DFT results

compound, symmetry, system, method, remark, highest zone-center phonon [cm⁻¹], experiment
NbCo2Pt, "Fm-3m, no. 225", -, optB88-vdW, without LO-TO splitting, 167, -
VWGe, "P-62m, no. 189", -, PBEsol, without LO-TO splitting, 313, -
Li5CuO4, C2/m, -0.5% biaxial strain in the (100) plane, PBEsol, without LO-TO splitting, 641, -
LuOsH6, R-3m, -, MACE-MPA-0 (machine-learned potential), without LO-TO splitting, 2042, -
CaMg2H6, "P4/mmm, no. 123", -, vdW-DF-C09, without LO-TO splitting, 1698, -
PtNiTe4, "P2/m, no. 10", -, rVV10, without LO-TO splitting, 194, -
CaGaAlSe2S2, "P21, no. 4", +0.8% biaxial strain in the (010) plane, PBEsol, without LO-TO splitting, 439, -
Ca3CoC4, "C2/m, no. 12", -, r2SCAN, without LO-TO splitting, 1645, -
BaAuBSe3, "C2/m, no. 12", at 6 GPa, HSE06, without LO-TO splitting, 799, -
SrBi2S6, "P-31m, no. 162", -, r2SCAN, without LO-TO splitting, 300, -
magnesium metagermanate ilmenite, -, -1% uniaxial strain along [0001], r2SCAN+D3(BJ), without LO-TO splitting, 727, "unstrained MgGeO3 (R-3): highest zone-centre phonon = 719 cm⁻¹ (powder, 293 K, Raman spectroscopy)"
FrLiS, "Cmcm, no. 63", -, PET-MAD-S 1.6+D3(BJ) (machine-learned potential), without LO-TO splitting, 689, -
barium zincate, "P3121, no. 152", -1% uniaxial strain along [1-100], HSE06, without LO-TO splitting, 633, -
ordered K0.4Na0.6H, "C2/m, no. 12", -, PET-MAD-S 1.6 (machine-learned potential), without LO-TO splitting, 917, -
Ag2CdVS2Te2, "Fmm2, no. 42", -, r2SCAN, without LO-TO splitting, 407, -
ZrPtZnIn, "F-43m, no. 216", -, PBEsol, without LO-TO splitting, 173, -
LiZn2GaO4, "I-42m, no. 121", -, PBEsol, without LO-TO splitting, 629, -
CaLaZnCu, "P3m1, no. 156", -, HSE06, without LO-TO splitting, 290, -
NH4At, "Imm2, no. 44", -, r2SCAN, without LO-TO splitting, 3417, -
Mg2Pb3, R-3m, +3.6% shear strain between [0001] and [11-20], HSE06, without LO-TO splitting, 205, -
strontium scandate, "Cmcm, no. 63", -, r2SCAN, without LO-TO splitting, 666, -
Ta2CrIr, "P4/mmm, no. 123", -1.2% biaxial strain in the (001) plane, r2SCAN, without LO-TO splitting, 284, -
Zn2As2O7, C2/m, on the lattice of Mn2As2O7, PBEsol, without LO-TO splitting, 909, -
SnSi4GeC4, Cm, -, r2SCAN, without LO-TO splitting, 838, -
Ga2SbTe4, "I4/m, no. 87", -, r2SCAN, without LO-TO splitting, 225, -
CuCd2InSe4, Cm, +2% biaxial strain in the (010) plane, LDA, without LO-TO splitting, 205, -
gadolinium tantalate, "P2/c, no. 13", -1% biaxial strain in the (001) plane, PET-OMat-S (machine-learned potential), without LO-TO splitting, 788, -
Li3In, "Fm-3m, no. 225", at 3 GPa, AM05, without LO-TO splitting, 424, -
nickel monosilicide, "P4/nmm, no. 129", -, r2SCAN, without LO-TO splitting, 422, "NiSi (Pnma): highest zone-centre phonon = 398 cm⁻¹ (film, Raman scattering at room temperature)"
Ir2Cu2Pt, "C2/m, no. 12", -, PBEsol, doubtful: it relaxed to a cell whose proportions differ from the given one's by over 8%; without LO-TO splitting, 247, -
Pb2HfTiO6, "Imm2, no. 44", at 8 GPa, HSE06, without LO-TO splitting, 862, -
B2PSb, "P-4m2, no. 115", +1.12% shear strain between [110] and [001], PBEsol, without LO-TO splitting, 705, -